Simulation summary

formula & space group & functional & remark & result & measured \\
\hline
SrTbF$_5$ & C2/c & HSE06 & 4f levels left out & computed smallest valence-to-conduction band separation at the same k-point 9.43 eV; computed band gap with SOC 9.42 eV & - \\
Li$_2$SnTeO$_6$ & P$\bar{3}$1c & HSE06 & - & computed smallest valence-to-conduction band separation at the same k-point 4.70 eV; computed band gap with SOC 4.57 eV & Li2SnTeO6 (Pnn2): band gap = 4.0 eV \\
rhombohedral Al4C3 & R-3m & HSE06 & - & computed smallest valence-to-conduction band separation at the same k-point 2.89 eV & - \\
Cd$_2$TeO$_5$ & P2$_1$/c & HSE06 & - & computed smallest valence-to-conduction band separation at the same k-point 2.28 eV & - \\
Ruddlesden-Popper Ba$_2$SnO$_4$ & I4/mmm & HSE06 & - & computed smallest valence-to-conduction band separation at the same k-point 4.71 eV; computed band gap with SOC 4.36 eV & - \\
wolframite InTaO$_4$ & - & HSE06 & - & computed smallest valence-to-conduction band separation at the same k-point 5.50 eV; computed band gap with SOC 5.32 eV & - \\
Sr$_4$BiV$_6$MoO$_{22}$ & P1 & HSE06 & - & computed smallest valence-to-conduction band separation at the same k-point 2.10 eV & - \\
SrP$_3$ & C2/m & HSE06 & - & computed smallest valence-to-conduction band separation at the same k-point 0.92 eV; computed band gap with SOC 0.92 eV & - \\
NaBeSb & P6$_3$/mmc & HSE06 & - & computed smallest valence-to-conduction band separation at the same k-point 2.13 eV; computed band gap with SOC 1.27 eV & - \\
Cu2Al2TeS3 & C2 & HSE06 & - & computed smallest valence-to-conduction band separation at the same k-point 2.44 eV; ρ 4.06 g/cm3; E$_{compound}$ − E$_{competing}$ phases 43 meV per atom & - \\
Dy$_3$Au$_3$As$_4$ & I$\bar{4}$3d & HSE06 & 4f levels left out & computed smallest valence-to-conduction band separation at the same k-point 1.30 eV & - \\
Bi$_2$TeS$_2$ & R3m & HSE06 & - & computed smallest valence-to-conduction band separation at the same k-point 1.21 eV & - \\
Ag$_{24}$OS$_7$F$_8$ & R3 & HSE06 & - & computed smallest valence-to-conduction band separation at the same k-point 1.21 eV & - \\
Mg$_2$ZnSe$_2$S & Cc & HSE06 & - & computed smallest valence-to-conduction band separation at the same k-point 3.45 eV & - \\
GeSi2O6 & C2/c & HSE06 & - & computed smallest valence-to-conduction band separation at the same k-point 6.76 eV; ρ 2.79 g/cm3; E$_{compound}$ − E$_{competing}$ phases 21 meV per atom & - \\
ordered Mg$_{0.2}$Zn$_{0.8}$Te & P3m1 & HSE06 & - & computed smallest valence-to-conduction band separation at the same k-point 2.29 eV; computed band gap with SOC 1.98 eV & - \\
α-BiAsO$_4$ & - & r²SCAN & - & computed smallest valence-to-conduction band separation at the same k-point 4.09 eV & - \\
YInSe$_3$ & R3m & HSE06 & - & computed smallest valence-to-conduction band separation at the same k-point 1.52 eV & - \\
Na$_3$CaTbMo$_4$O$_{16}$ & P$\bar{1}$ & HSE06 & 4f levels left out & computed smallest valence-to-conduction band separation at the same k-point 5.33 eV & - \\
Y$_6$TeO$_{12}$ & R$\bar{3}$ & HSE06 & - & computed smallest valence-to-conduction band separation at the same k-point 4.91 eV; computed band gap with SOC 4.76 eV & - \\
Mn$_2$Sn$_3$O$_8$ & P6$_3$mc & r2SCAN+U & - & computed smallest valence-to-conduction band separation at the same k-point 0.99 eV & - \\
La2NiO4 & P42/ncm & r2SCAN+U & - & computed smallest valence-to-conduction band separation at the same k-point 2.98 eV; computed band gap with SOC 2.53 eV & La2NiO4 (phase not stated): optical gap = 4.0 eV (charge-transfer gap, approximate) \\
ordered Hg$_{0.5}$Cd$_{0.5}$S & P3m1 & HSE06 & - & computed smallest valence-to-conduction band separation at the same k-point 1.18 eV; computed band gap with SOC 1.16 eV & - \\
PbTi$_2$O$_6$ & C2/m & HSE06 & - & computed smallest valence-to-conduction band separation at the same k-point 2.70 eV; ρ 6.18 g/cm3; E$_{compound}$ − E$_{competing}$ phases 33 meV per atom & - \\